compound & symmetry & case & experimental value & functional & result \\
\hline
KCu$_2$TaS$_4$ & P2 & gap: own, wavelength: 589, thickness: 500 & - & r²SCAN+rVV10 with independent particles and r²SCAN+rVV10's gap, at 589 nm & refractive index at 589 nm (for photon energies below the direct gap) 2.64; optical birefringence at λ = 589 nm (provided ħω is below the direct bandgap) 0.341 \\
Cs$_3$GaF$_6$ & I4/m & - & - & DFT-r2SCAN & electronic dielectric constant 2.24; lowest optical phonon frequency at Γ 32 1/cm; highest Γ-point phonon frequency including LO–TO splitting 524 1/cm \\
chalcopyrite copper gallium diselenide & I$\bar{4}$2d & - & volume = 21.76 Å³/atom (293 K, diffraction) & DFT-r2SCAN & V/N 21.8 Å3/atom \\
Ni$_3$Ga$_4$Si$_3$ & Im$\bar{3}$m & - & - & a learned potential, Reuss's bound at 300 K, on a structure that the potential relaxed and DFT didn't & MLIP-predicted bulk modulus (Reuss average) at 300 K 114.2 GPa \\
Cs$_2$AgInP$_2$ & Ibam & - & - & r²SCAN+rVV10 & V/N 30.8 Å3/atom \\
BaAg2H4 & P4/mmm & element: Ba & - & PET-MAD, harmonic (on a structure that the potential relaxed and DFT didn't) & frequency of the softest zone-centre optic mode with a machine-learning interatomic potential (negative when imaginary) 47 1/cm; highest Γ-point phonon frequency without LO-TO splitting (machine-learning potential) 1673 1/cm; lowest cell-doubling zone-boundary phonon frequency (MLIP, imaginary modes shown as negative) -266 1/cm; frequency of the most unstable phonon mode with a machine-learned interatomic potential (negative, or 0 if all modes are stable) -266 1/cm; phonon ω$_{max}$ (MLIP) 1673 1/cm \\
Ca2HfP2Br2 & R-3m & - & - & r²SCAN+rVV10 & crystal density 4.59 g/cm^3; energy above the lowest-energy combination of other phases 39 meV/atom; atomization energy per atom 4.81 eV/atom \\
S$_2$O$_5$ & P$\bar{1}$ & - & - & r²SCAN+rVV10 & ΔH$_f$ -1.07 eV/atom \\
Cs$_2$Li$_6$SeS$_3$ & Cm & gap: G0W0 & - & the Bethe-Salpeter equation (on r²SCAN's bands) & BSE-calculated electron–hole binding energy of the lowest-lying spin-singlet exciton 0.541 eV; energy difference ΔE between the first non-dark singlet state and the lowest singlet state 12 meV \\
Na$_3$Sc(BO$_3$)$_2$ & P$\bar{3}$m1 & - & - & DFT-r2SCAN & crystal density 2.73 g/cm^3; energy above the lowest-energy combination of other phases 25 meV/atom; atomization energy per atom 5.71 eV/atom \\
TaMoSe & P4/nmm & no spin & - & r²SCAN+D4 & ΔH$_f$ -0.32 eV/atom \\
CaNiGe & Pnma & wavelength: 350, thickness: 10 & - & DFT-PBEsol & smallest eigenvalue of the plasma frequency tensor 3.10 eV; intermediate-to-maximum principal plasma frequency ratio 0.91; optical reflectivity at a wavelength of 350 nm 37 %; plasmonic quality factor −ε$_1$/ε$_2$ at 350 nm 0.00; CIE 1976 lightness (L*) 73; a* (CIE 1976 L*a*b*) -3 \\
Cu$_2$ZrCl$_6$ & P$\bar{1}$ & - & - & r²SCAN+D4 & V/N 22.7 Å3/atom \\
ice VIII (H2O) & I41/amd & - & volume = 6.20 Å³/atom (diffraction) & rev-vdW-DF2 & V/N 6.3 Å3/atom \\
ordered K$_{0.5}$Li$_{1.5}$Au & P4/nmm & - & - & DFT-r2SCAN & hyperbolic bandwidth 0.00 eV; C*$_{ab}$ 6; CIE 1976 lightness (L*) 87; a* (CIE 1976 L*a*b*) 1; b* component in CIE L*a*b* color space 5; smallest eigenvalue of the plasma frequency tensor 4.43 eV \\
TaPd2 & Immm & - & - & DFT-r2SCAN & ΔH$_f$ -0.46 eV/atom \\
Zn$_2$PI & P$\bar{4}$m2 & - & - & the Wannier-Mott model (on r²SCAN's masses and permittivity) & Wannier-Mott exciton radius 31.2 Å; exciton binding energy in the hydrogenic Wannier model 0.034 eV \\
Be2B3P7O24 & C222 & - & - & HSE06, on the structure from r²SCAN+rVV10, of the electrons alone, at long wavelengths & n (HSE06) 1.455; optical birefringence from the HSE06 hybrid functional 0.009 \\
LuWSe$_2$Br$_3$ & C2 & - & - & r²SCAN+rVV10 & ΔH$_f$ -1.42 eV/atom \\
potassium hexachloroniobate(V) & R$\bar{3}$ & - & - & r²SCAN+rVV10 & crystal density 2.52 g/cm^3; energy above the lowest-energy combination of other phases 27 meV/atom; atomization energy per atom 3.72 eV/atom \\
lithium tetrachloroiodate & P$\bar{1}$ & - & - & r²SCAN+rVV10 & calculated minimum vertical gap between the valence and conduction bands 2.41 eV \\
Pd$_3$W$_4$Se$_4$S$_{10}$ & C2 & - & - & r²SCAN+rVV10, harmonic & r2SCAN-calculated lowest optical vibrational frequency at Γ (minus sign for imaginary modes) 5 1/cm; highest optical phonon frequency at the Gamma point calculated with r2SCAN without LO/TO splitting 441 1/cm; r2SCAN minimum phonon frequency ω$_{min}$ over cell-doubling modes (< 0 if imaginary) 3 1/cm; frequency of the most unstable phonon mode from r2SCAN (negative, or 0 if all modes are stable) 0 1/cm; maximum phonon frequency (r2SCAN) 441 1/cm; avg. phonon freq. (DFT, r2SCAN) 244 1/cm \\
copper disulfide & Pnnm & - & - & DFT-PBEsol & clean-limit coherence length 1571 nm; λ⟨ω²⟩ 218 meV²; clean-limit London penetration depth 46 nm; logarithmic average phonon frequency ω$_{log}$ 18.2 meV \\
KCu$_3$Se$_3$ & Pm$\bar{3}$n & - & - & DFT-PBEsol & net magnetization 0.00 μ_B/atom \\